compound, space group, case, functional, volume [Å³/atom], measured
B4 Hf2 N1 Nb1, "P63/mmc, hexagonal", -, r²SCAN, 10.1, -
SmLuO3, P21/m, -, GGA-PBE, 14.0, -
Cs1 F2 O2 P1, "Pnma, orthorhombic", -, PBE0, 20.8, volume 19.26 Å³/atom (diffraction)
Co1 Fe1 P1, "P-62m, hexagonal", -, r²SCAN, 10.8, -
hexagonal WO3, "P6/mmm, hexagonal", -, GGA-PBE, 15.3, volume 14.99 Å³/atom (diffraction)
Cs1 Li1 P2 Si1, "I-4m2, tetragonal", -, r²SCAN+rVV10, 22.1, -
Al1 C4 Mo4 V1, "R3m, rhombohedral", spin-unpolarized, r²SCAN, 11.1, -
γ′-Ni3Al, "Pm-3m, cubic", -, BEEF-vdW, 11.5, -
Cs2 Mn1 Te2, "Ibam, orthorhombic", -, r²SCAN+rVV10, 42.8, volume 43.20 Å³/atom (diffraction)
Co4 O8 Rb1, "P63/mmc, hexagonal", -, r²SCAN, 14.0, -
B5 Co1 V1, "P-3m1, trigonal", -, r²SCAN, 7.8, -
As1 Co1 Nb1, "Pnma, orthorhombic", -, r²SCAN, 13.9, -
Cu1 K1 Mn3 S4, "Cmme, orthorhombic", -, r²SCAN, 25.4, -
Ag2PS3, C2/m, -, r²SCANh, 21.8, Ag2PS3 (P212121): volume 20.21 Å³/atom (diffraction)
Hg2 O6 Rh1 Ta1, "C2/m, monoclinic", -, r²SCAN, 11.9, -
MgS2O7, Imm2, -, HSE, 16.3, -